Computed values

## Sr2Pd2Ge (Fdd2)
HSE06 results
theoretical band gap: 0.00 eV

## Fe2SrOSe2 (Pmmn)
HSE06 results
theoretical band gap: 2.52 eV

## Ni7Th2 (R-3m)
r2SCAN results
theoretical band gap: 0.00 eV

## Au3SbS3 (P2_1/c)
r2SCAN+rVV10 results
theoretical band gap: 0.95 eV

## CmP3O9 (C222_1)
r2SCAN results
theoretical band gap: 4.76 eV

## NbCoTe5 (Cmcm)
HSE06 results
theoretical band gap: 0.00 eV

## MnCuSrS3 (P2_1/m)
HSE06 results
theoretical band gap: 0.23 eV

## UKO3I (P2_1/m)
HSE06 results
theoretical band gap: 2.57 eV

## MgSrBaS3 (Pnma)
HSE06 results
theoretical band gap: 3.42 eV

## indium monosulfide (R3m)
HSE06 results
theoretical band gap: 1.16 eV
measured: InS (Pnnm): band gap 1.9 eV (single crystal, 300 K, optical measurements)

## NiNb2S4 (C2/m)
HSE06 results
theoretical band gap: 0.00 eV

## C15H14O2 (P-1)
r2SCAN+rVV10 results
theoretical band gap: 2.54 eV